Simulation summary

Crystal  Symmetry  System  expt.  Theory  Remark  Result
trigonal BrCa$_{2}$Cl$_{3}$  P3m1, no. 156  -  -  PBE+D3(BJ)  -  density 2.586 g/cc; ⟨d$_{NN}$⟩ 2.770 Å; lattice parameter a 4.113 Å; lattice constant c 11.68 Å; ⟨d$_{NN}$⟩ (Ca site, 6-fold coordination) 2.782 Å
orthorhombic MoSSe  Imm2, no. 44  -  -  PBE+D3(BJ)  -  lattice parameter a 3.213 Å; b lattice parameter 24.91 Å; lattice constant c 5.553 Å; density 6.187 g/cc; ⟨d$_{NN}$⟩ 2.439 Å
trigonal NbSSe  P-3m1, no. 164  -  -  vdW-DF-cx  -  N(E) within ~0.2 eV of E$_{F}$ 0.921 states/eV per atom
orthorhombic O$_{6}$Pb$_{2}$SbV  Amm2, no. 38  +1% uniaxial strain along [010]  -  MACE-MPA-0 (machine-learned potential)  -  mean atomic volume 13.6 Å^3/atom
CuPt-ordered AsIn$_{2}$P  R3m, no. 160  +1% uniaxial strain along [0001]  -  PBE+D3(BJ)  -  lowest Γ-point phonon frequency excluding acoustic modes (imaginary reported as negative) 43.87 cm^-1
fluorite-type O$_{2}$Si  Fm-3m, no. 225  -  O2Si (P42/mnm): optical gap = 8.75 eV (single crystal, 290 K, optical absorption threshold)  HSEsol  -  calculated minimum direct band gap 3.453 eV
cubic CuIn$_{2}$  Fm-3m, no. 225  +1.6% uniaxial strain along [001], other dimensions held  -  PBEsol  -  lowest Γ-point phonon frequency excluding acoustic modes (imaginary reported as negative) 114.8 cm^-1
cubic F$_{2}$Sr  Fm-3m, no. 225  -  -  PBEsol  -  calculated band gap 6.90 eV
tetragonal Ba$_{2}$O$_{6}$TiZr  P4/mmm, no. 123  -  -  r²SCAN+SOC  doubtful  directionally averaged hole effective mass (harmonic mean) 1.357 m_e
rhombohedral BaNi$_{2}$O$_{8}$V$_{2}$  R-3, no. 148  -  -  TPSS  -  electron effective mass m* 4.68 m_e
Cs2AgLaCl6  Fm-3m  -  -  PBEsol+D3(BJ)  -  calculated minimum direct band gap 3.620 eV
hexagonal Se$_{2}$Si  P6$_{2}$22, no. 180  -  Se2Si (phase not stated): band gap = 2.4 eV  PBE  -  calculated band gap 0.79 eV
monoclinic InN$_{6}$Sc$_{2}$Y$_{3}$  Cm, no. 8  +4.5% shear strain between [100] and [010]  -  PBEsol  -  ⟨d$_{NN}$⟩ 2.266 Å; minimum first-shell coordination distance d$_{min}$ of N 2.230 Å; longest center-to-vertex distance in the N coordination polyhedron 2.469 Å
rhombohedral BiSbSeTe$_{2}$  R3m, no. 160  -  -  PBE  doubtful: it includes the strain energy of another functional's geometry  formation energy -0.23 eV/atom
tetragonal GaSi  I-4m2, no. 119  -  -  PET-OMAD-S (machine-learned potential)  -  mean atomic volume 16.6 Å^3/atom
tetragonal Al$_{11}$Ti$_{3}$W$_{2}$  P4mm, no. 99  -  -  LDA  -  calculated band gap 0.00 eV